compound  space group  case  functional  V/N [Å^3/atom]  measured
TaW  Cmmm  -  r²SCAN  16.9  -
TiSi4C5  R3m  -  GFN1-xTB (tight binding)  11.3  -
AlN  Fm-3m  -  LDA  8.1  AlN (P63mc): volume 10.43 Å³/atom (diffraction)
YInN2  P4/mmm  -  PBEsol  13.6  -
Sr2Au2SiGe  Pmm2  -  PET-OMat-S (machine-learned potential)  25.3  -
AlB$_5$P$_6$  P$\bar{6}$2m  -  GFN1-xTB (tight binding)  17.5  -
CdHg$_2$Zn$_3$O$_6$  Cm  +3% (100) biaxial strain  PBEsol  14.5  -
Cu$_6$SeS$_5$  Cm  -0.8% (010) biaxial strain  PET-OMat-S (machine-learned potential)  17.3  -
TaW4GeSi9  I4mm  -  PET-OMAD-S (machine-learned potential)  13.7  -
Pb2SnNb3O9  P-3m1  +2% uniaxial strain along [11-20]  PBEsol  13.2  -
SnSi$_5$  C2/m  -  PET-OMat-S (machine-learned potential)  22.6  -
Ga6Al2TeSe7  P3m1  -1% biaxial strain in the (10-10) plane  r2SCAN+D3(BJ)  24.9  -